Simulation summary

Crystal; Space group; Case; Functional; Calculated electronic band gap [eV]; measured
InAlN2; P3m1; (11-20) surface, 9.9 Å film; PBE0@PBE; 2.75; Al0.5In0.5N (alloy, wurtzite, P63mc): optical gap = 2.56 eV (film, sputtered on sapphire, degenerate n-type 10^20-10^21 cm-3, Burstein-Moss shifted)
Sb2Se2Te; R3m, rhombohedral; sheet, 2-layer slab; HSE06@PBE; 0.56; -
BaCaH4Ge2O8; I-4; -; HSE06@PBE; 6.05; -
zinc-blende CdS; F-43m; (110) surface, 12.6 Å film; HSE06@PBE; 2.29; bulk CdS (sphalerite, F-43m): band gap = 2.4 eV
lead(II) bromide; P-3m1, trigonal; sheet, layer count 1; DFT-PBE; 2.84; bulk PbBr2 (Pnma): optical gap = 3.97 eV (8 K, polarized reflectance)
TiVSi4; Pm, monoclinic; -; DFT-PBEsol; 0.00; -
HfTi2SnO8; Imm2; -; GW (G0W0 from PBE); 3.34; -
WMoSe2Te2; Pm, monoclinic; sheet, layer count 1; optB88-vdW; 1.30; -
SnGeSe2; P2_1/m, monoclinic; -; PBE0@PBE; 1.62; -
Mo4Se5STe2; -; sheet; DFT-HSE06; 1.85; -
α-PbF2; Pnma; (001) surface, 3.9 Å film; RPBE; 4.37; bulk PbF2 (cubic, Fm-3m): band gap = 5.0 eV
Mg5S3Se2; Cm; (010) surface, 4.1 Å film; DFT-PBEsol; 3.32; -
iridium oxide; -; (001) film, about 10 Å thick, with germanium in place of the outermost iridium; DFT-PBEsol; 0.00; -
4H-tin disulfide; -; sheet, layer count 1; DFT-HSE06; 2.47; bulk SnS2 (4-layer polytype, P63mc): band gap = 2.22 eV (optical absorption)
Hg4Mg3Zn3S4Te6; Pm; -; DFT-r2SCAN; 0.00; -
copper iodide; P3m1, trigonal; sheet, 2-layer slab; DFT-HSE06; 3.08; bulk CuI (F-43m): band gap = 2.95 eV (298 K)
Mg4SiGe; P4/mmm, tetragonal; (101)-oriented surface, 10.9 Å slab; HSE03; 0.72; -
zinc-blende SiGe; -; -; HSEsol; 1.12; Si0.5Ge0.5 (alloy, amorphous): optical gap = 1.45 eV (film, hydrogenated a-Si,Ge:H, about 50 at.% Ge, glow discharge, Tauc plot)
fluorite-type Al2Cu; Fm-3m, cubic; (110)-oriented surface, 16.4 Å slab; DFT-PBEsol; 0.00; bulk Al2Cu (Al2Cu type, I4/mcm): band gap = 0 eV (a metal, no gap)
GaAlNP; P3m1; (11-20) surface, 5.2 Å film; HSE03; 1.83; -
Cs2TiBrICl4; I4mm, tetragonal; (100)-oriented surface, 11.1 Å slab; B3LYP; 2.79; -
TiNb; Pm-3m; -; DFT-PBEsol; 0.00; -
rock-salt tin monoselenide; Fm-3m, cubic; (110)-oriented surface, 6.3 Å slab; HSEsol; 0.00; bulk SnSe (orthorhombic (GeS-type, Pnma)): band gap = 0.99 eV (single crystal, 20 K, x-polarised optical absorption)
chalcopyrite silver thiogallate; -; (110)-oriented surface, 7.9 Å slab; PBE+rVV10L; 1.78; bulk AgGaS2 (chalcopyrite, I-42d): band gap = 2.7 eV (298 K)